Computed values

PET-MAD-S 1.6 (machine-learned potential) gives orthorhombic Cs3F4Rb in Cmmm (-0.75% uniaxial strain along [100]) a cell volume per atom of 25.9 Å^3/atom. PBE+D3(BJ) predicts that rhombohedral ReSTe in R3m has a cell volume per atom of 20.1 Å^3/atom. In experiments on ReSTe (F-43m), the volume is 21.19 Å³/atom (diffraction).